Simulation summary

Calculations on zircon-type lutetium orthovanadate in I4_1/amd, tetragonal with r2SCAN+rVV10 yield an atomic volume of 12.6 Å³ per atom. Measurements on LuVO4 (I41/amd) find a volume of 12.80 Å³/atom (298 K, diffraction). With r2SCAN meta-GGA, we obtain for NiY2Si2 in Cmcm, orthorhombic a formation energy of -0.82 eV per atom. Calculations on ZnP2O6 (zinc metaphosphate) in P1, triclinic with r2SCAN meta-GGA yield a volumetric mass density of 2.63 g/cm3, an energy relative to competing phases of 36 meV/atom and a crystal binding energy relative to isolated atoms of 4.99 eV per atom. As measured, ZnP2O6 (amorphous) has a density of 2.88 g/cm³ (melt-quenched glass). Calculations on SiIF5 in P1, triclinic with r2SCAN+D4 yield a volumetric mass density of 3.06 g/cm3 and an energy relative to competing phases of 131 meV/atom. Calculations on delta-lithium aluminate with HSE06 hybrid DFT yield a calculated direct band gap of 8.32 eV. With r2SCAN meta-GGA, we obtain for Cs2K4Fe2O5 in C2/m a volumetric mass density of 3.72 g/cm3 and a crystal binding energy relative to isolated atoms of 3.64 eV per atom. Calculations on Mg2MnH7 in Fmm2 with r2SCAN meta-GGA yield a formation energy of -0.20 eV per atom. Calculations on EuTaO4 (europium orthotantalate) in P2/c, monoclinic (U: 5, valence: 3) with r2SCAN+U, with Eu³⁺ and U = 5 eV yield a highest filled 4f level in r2SCAN+U of -3.4 eV and a r2SCAN+U energy of the lowest unoccupied 4f state of 2.3 eV.